Formula, Symmetry, Case, Method, Remark, K0 [GPa], experiment
yttrium lithium antimonide (Y2LiSb4), P-4m2, -, PET-OMAD-S (machine-learned potential), -, 57, -
lithium barium telluride (Li2BaTe2), I4/mmm, -, PBEsol, -, 33, -
V3Mo intermetallic, Fm-3m, -, r2SCAN, -, 213, -
sodium iridium boride (NaIr3B), P6/mmm, -, PET-OMAD-S (machine-learned potential), -, 211, -
P2 Sb4 Sn3 Zn3, Cm, -, MACE-MPA-0 (machine-learned potential), -, 46, -
BaCdSn, Imm2, -, PBEsol, -, 37, -
MoFeCoPb intermetallic, F-43m, -, PBEsol, -, 199, -
PdNiSn4 intermetallic, P4/mmm, -, HSE06, -, 93, -
Ca2Rh intermetallic, I4/mcm, -, PBEsol, -, 48, -
Nb2PtAl3 intermetallic, P63/mmc, -, PET-OMat-S (machine-learned potential), -, 158, -
BaSrPd2P2, P-3m1, -, HSE06, -, 75, -
Y3PdIn2 intermetallic, P-3m1, -, PBEsol, -, 74, -
Ag2 Al2 Cu2 Ir1 Ni1, P-4m2, -, PET-OMat-S (machine-learned potential), -, 141, -
magnesium sulphide, P63mc, initialized in the P63mc phase, r2SCAN, -, 61, "MgS (Fm-3m): bulk modulus 78.9 GPa (powder, high-pressure equation of state)"
MgCd2Zn2Se5, I-4m2, -, PET-MAD-S 1.6 (machine-learned potential), -, 53, -
MgHfZn, I4mm, -, PBEsol, -, 78, -
Zn2CuAl, Cmmm, -, PET-OMat-S (machine-learned potential), -, 85, -
Na2AgBi intermetallic, Cmcm, -, r2SCAN, -, 24, -
Mg4AuCu intermetallic, I422, -, PET-MAD-S 1.6 (machine-learned potential), -, 59, -
Ca1 Lu2 N1 Sb1, P4/mmm, -, PBEsol, -, 84, -
TiIrRuGe, I-4m2, -, HSE06, -, 261, -
Al2 Cu2 S1 Se1 Te2, P1, -, PBEsol, -, 68, -
magnesium cadmium mercury selenide (MgCdHg2Se4), I-42m, -, PET-OMAD-S+D3(BJ) (machine-learned potential), -, 54, -
VMo intermetallic, Imma, -, PBEsol, -, 240, -
Ag1 Br1 Cl3 Na3, Pm-3m, -, PET-MAD-S 1.6 (machine-learned potential), -, 32, -
NbPt6Ga intermetallic, P4/mmm, -, MACE-MPA-0 (machine-learned potential), -, 233, -
silver copper niobium telluride (Ag2CuNbTe4), P-42m, -, PBEsol, -, 27, -
defect chalcopyrite zinc gallium selenide, -, -, PET-OMAD-S (machine-learned potential), -, 41, "ZnGa2Se4 (defect stannite, I-42m): bulk modulus 47 GPa (powder, 300 K, high-pressure X-ray diffraction)"
ZrPdSn intermetallic, P63mc, -, PET-OMAD-S (machine-learned potential), -, 113, -
lead nickel tin oxide (PbNi2Sn2O7), I4/mmm, -, SevenNet-0 (machine-learned potential), not the ground state, 155, -
Al1 B2 Lu1 O6, R-3, -, MACE-MPA-0 (machine-learned potential), -, 177, -
MoCu2Au2 intermetallic, P-3m1, -, SevenNet-l3i5 (machine-learned potential), -, 170, -